First-principles data

Cu3In2AlO6 (#12) (+1.5% biaxial strain in the (010) plane) was studied in GGA-PBE, where its calculated Eg equals 0.48 eV.
Na2LiF3 (#164) (-1% biaxial strain in the (0001) plane) was studied in r²SCAN, where its calculated Eg equals 7.55 eV.
LiCo3Fe3Ge4 (#160) (+1% biaxial strain in the (11-20) plane, other dimensions held) was studied in GGA-PBE, where its calculated Eg equals 0.00 eV.
In experiments on SiC (P63mc), the band gap is 3.0 eV (6H, 300 K). Within HSE06@PBE, 6H-SiC is found to have a calculated Eg of 2.97 eV.
Within GGA-PBE, Li2VCrO4 (#12) (-3% uniaxial strain along [001]) is found to have a calculated Eg of 0.00 eV.
Within TPSS, In2MgPb (P63/mmc) is found to have a calculated Eg of 0.00 eV.
Within HSE06@PBE, ordered Ga0.75Al0.25P0.25As0.75 (#38) (+0.8% uniaxial strain along [010]) is found to have a calculated Eg of 1.39 eV.
When In0.5Ga0.5N (alloy, wurtzite, P63mc) is measured, the band gap is 1.75 eV (film, 295 K, optical absorption). InGaN2 (P3m1) (+2.4% biaxial strain in the (0001) plane) was studied in GW (G₀W₀@PBE), where its calculated Eg equals 0.76 eV.
Within r²SCAN+D3(BJ), K3HI2 (#123) (on the lattice of Rb3HI2) is found to have a calculated Eg of 3.80 eV.
MgZn5O6 (#115) (-0.75% uniaxial strain along [100]) was studied in GGA-PBE (remark: doubtful), where its calculated Eg equals 1.01 eV.
Within r²SCAN, Nb3Co3SnGeSi2 (#6) (+1% uniaxial strain along [100]) is found to have a calculated Eg of 0.00 eV.
Experimentally, Ba2BiTaO6 (R-3) has a band gap of 3.2 eV (film, 40 nm, optical absorption). cubic double perovskite Ba2BiTaO6 was studied in HSE, where its calculated Eg equals 3.78 eV.
Y2InGaS6 (P-6m2) (at 3 GPa) was studied in DFT-LDA, where its calculated Eg equals 0.33 eV.
Within LDA (VWN), Sr2HfGeO6 (Fm-3m) (at 5 GPa) is found to have a calculated Eg of 4.74 eV.
Sr2ScNbO6 (#38) (-3% biaxial strain in the (010) plane) was studied in HSEsol, where its calculated Eg equals 2.43 eV.
GeSnSeTe (R3m) was studied in HSE06@PBE, where its calculated Eg equals 0.62 eV.